| formula | space group | case | method | remark | result | experiment |
|---|---|---|---|---|---|---|
| Lu2Ni2In | - | (100) film, about 7 Å thick, with Sc for the outermost Lu | r²SCAN | - | computed band gap 0.00 eV | - |
| LaRhGa | P4/nmm, tetragonal | - | GGA-PBEsol | - | lowest optical phonon at the zone centre (negative if imaginary) 82.92 cm⁻¹ | - |
| CuGa5Te8 | C2, monoclinic | Se_Te (site 1 of 4), 1 in 24 | GGA-PBEsol | - | substitution energy -0.34 eV | - |
| Zr2TiC3 | I4/mmm, tetragonal | neutral H_i, 30-atom cell, from the pure elements | r2SCAN+SOC | doubtful: it includes the strain energy of another functional's geometry | formation energy 0.50 eV | - |
| BaLa2S4 | Cmcm | neutral S vacancy (next to 3 La), 28-atom cell | WC | doubtful: the moment doesn't fit the electron count, so bands are partly filled on this k-mesh | net spin moment of the cell 1.109 μB; largest spin moment on one atom 0.264 μB | - |
| BaTiV2O8 | C2/m | P substituting for O (site 1 of 3), 1 in 32 | r²SCAN | - | lattice constant a 8.784 Å; lattice constant b 5.594 Å; lattice constant c 7.588 Å; change in volume per atom 1.107 % | - |
| MoSSe | Pmma | sheet, 1 layer | HSE06+D3 | - | computed band gap 2.12 eV | MoSSe (P3m1): optical gap = 1.78 eV (film, 1 layer, 0 K, photoluminescence of the neutral exciton) |
| Ti2AlC MAX phase | P6_3/mmc, hexagonal | substitutional vanadium impurity at the aluminum site, 1 in 8 | r²SCAN | - | density of states within about 0.4 eV of the Fermi level 0.463 states/eV per atom; spin polarisation near the Fermi level 2.44 %; net spin moment of the cell 3.105 μB; largest spin moment on one atom 2.267 μB | - |
| Ca4In2O | I41/amd | (001) surface, 13.7 Å film | HISS | - | computed band gap 0.00 eV | - |
| Rb2TeAt6 | I4/m, tetragonal | - | r²SCAN | doubtful | hole mass (harmonic mean over directions) 0.640 m_e | - |
| MoRh(110) surface | P4/mmm, tetragonal | 11.5 Å film | r²SCAN | - | computed band gap 0.00 eV | bulk MoRh (phase not stated): band gap = 0 eV (a metal, no gap) |
| Au2Al | I4_1/amd, tetragonal | neutral H_i, 30-atom cell, Au-rich | MS-B86bl | doubtful: it includes the strain energy of another functional's geometry | formation energy 1.01 eV | - |